When MnVC₂ (P6̄m2, no. 187) is calculated with DFT (LDA), the near-Fermi-level density of states (DOS, window half-width ≈ 0.2 eV) is 0.330 states/eV per atom. We ran DFT (PBE) on LaY (R-3m) and found that its near-Fermi-level density of states (DOS, window half-width ≈ 0.2 eV) is 1.285 states/eV per atom and its average band velocity magnitude at EF is 3.294 10⁵ m/s. When BaHfAsBi (R3m, no. 160) is calculated with DFT (PBE), the near-Fermi-level density of states (DOS, window half-width ≈ 0.2 eV) is 0.288 states/eV per atom and the average band velocity magnitude at EF is 5.525 10⁵ m/s. When LaPt₂Si₂ (I4/mmm, no. 139) (cell parameters taken from LuPt₂Si₂) is calculated with DFT (PBEsol), the near-Fermi-level density of states (DOS, window half-width ≈ 0.2 eV) is 0.615 states/eV per atom. When ordered NiGe₀.₂₅Si₀.₇₅ (R3, no. 146) ((0001)-plane biaxial strain: +1%) is calculated with DFT (PBEsol), the near-Fermi-level density of states (DOS, window half-width ≈ 0.2 eV) is 0.361 states/eV per atom. When Ti2P3I3 (Pm) (on the lattice of Hf2P3I3) is calculated with RPBE (remark: doubtful), the near-Fermi-level density of states (DOS, window half-width ≈ 0.2 eV) is 0.332 states/eV per atom. We ran revTPSS on VMoN₂ (P4/mmm, no. 123) and found that its near-Fermi-level density of states (DOS, window half-width ≈ 0.2 eV) is 0.745 states/eV per atom, its spin polarization near EF is 13.37 % and its largest atomic spin magnetic moment is 0.910 μ_B. We ran r2SCAN+D3(BJ) on Li₃Ge (Fm3̄m, no. 225) (cell parameters taken from Li₃Pb) and found that its near-Fermi-level density of states (DOS, window half-width ≈ 0.2 eV) is 0.381 states/eV per atom, its average band velocity magnitude at EF is 6.904 10⁵ m/s, its G_VRH is 15.91 GPa, its polycrystalline Young's modulus (Hill) is 35.37 GPa, its C11 is 23.21 GPa and its C12 is 11.16 GPa. We ran rev-vdW-DF2 on MoSnS₂Se₂ (P3m1, no. 156) (remark: doubtful) and found that its near-Fermi-level density of states (DOS, window half-width ≈ 0.2 eV) is 0.252 states/eV per atom. When MnPTe3 (C2/m) (-1% biaxial strain in the (001) plane) is calculated with vdW-DF, the near-Fermi-level density of states (DOS, window half-width ≈ 0.2 eV) is 0.385 states/eV per atom and the largest atomic spin magnetic moment is 2.763 μ_B. When Ge₂SbGaTe₅ (P3m1, no. 156) (ε_biax = +1.5% in the (0001) plane, all other strains zero) is calculated with LDA+SOC, the near-Fermi-level density of states (DOS, window half-width ≈ 0.2 eV) is 0.327 states/eV per atom. When HfPtSi₂ (Pmn2₁, no. 31) is calculated with r2SCAN+rVV10, the near-Fermi-level density of states (DOS, window half-width ≈ 0.2 eV) is 0.274 states/eV per atom. When WPBr (P6̄m2, no. 187) is calculated with DFT (r2SCAN), the near-Fermi-level density of states (DOS, window half-width ≈ 0.2 eV) is 0.839 states/eV per atom. When a sheet of NbWS₂Te₂ (under an in-plane biaxial strain of -1%) is calculated with MS2, the near-Fermi-level density of states (DOS, window half-width ≈ 0.2 eV) is 0.676 states/eV per atom. When CaCu₂Si₂ (I4/mmm, no. 139) is calculated with DFT (LDA), the near-Fermi-level density of states (DOS, window half-width ≈ 0.2 eV) is 0.297 states/eV per atom. When Ti3V3GeSi2 (P-6) (on the lattice of Ti3Co3GeSi2) is calculated with DFT (PBEsol), the near-Fermi-level density of states (DOS, window half-width ≈ 0.2 eV) is 0.888 states/eV per atom. When AuTlO₂ (P4mm, no. 99) is calculated with rev-vdW-DF2, the near-Fermi-level density of states (DOS, window half-width ≈ 0.2 eV) is 0.726 states/eV per atom and the average band velocity magnitude at EF is 3.614 10⁵ m/s. When Ti₃Co₃Ge₂Si (P6̄, no. 174) is calculated with DFT (r2SCAN), the near-Fermi-level density of states (DOS, window half-width ≈ 0.2 eV) is 0.697 states/eV per atom. When AuSn₂ (Fm3̄m, no. 225) is calculated with rev-vdW-DF2, the near-Fermi-level density of states (DOS, window half-width ≈ 0.2 eV) is 0.582 states/eV per atom and the average band velocity magnitude at EF is 9.138 10⁵ m/s. We ran DFT (PBE) on Li₂AgP (P6₃/mmc, no. 194) (at p = 1.5 GPa) and found that its near-Fermi-level density of states (DOS, window half-width ≈ 0.2 eV) is 0.072 states/eV per atom. When fluorite-type CoSi2 (Fm-3m) (-1% uniaxial strain along [111]) is calculated with DFT (PBEsol), the near-Fermi-level density of states (DOS, window half-width ≈ 0.2 eV) is 0.337 states/eV per atom, the average band velocity magnitude at EF is 7.536 10⁵ m/s, the energy relative to the unstrained structure is 1.099 meV/atom and the uniaxial stress (tension positive) is -2.742 GPa. When Zn (I-43d) is calculated with rSCAN, the near-Fermi-level density of states (DOS, window half-width ≈ 0.2 eV) is 0.310 states/eV per atom. We ran DFT (PBEsol) on Mo (Im-3m) and found that its near-Fermi-level density of states (DOS, window half-width ≈ 0.2 eV) is 0.622 states/eV per atom, its average band velocity magnitude at EF is 8.042 10⁵ m/s, its G_VRH is 128.7 GPa, its polycrystalline Young's modulus (Hill) is 334.7 GPa, its C11 is 497.1 GPa and its C12 is 171.3 GPa. In the lab, it shows a shear modulus of 121 GPa (bcc), a Young's modulus of 324 GPa (bcc), a C11 of 460 GPa (bcc, single crystal, 298 K) and a C12 of 163 GPa (body-centered cubic, quoted earlier experiment). We ran DFT (r2SCAN) on Ni3Cu3Sn2 (Pm) (+1% uniaxial strain along [100]) and found that its near-Fermi-level density of states (DOS, window half-width ≈ 0.2 eV) is 0.473 states/eV per atom, its energy relative to the unstrained structure is 0.468 meV/atom and its uniaxial stress (tension positive) is 1.111 GPa.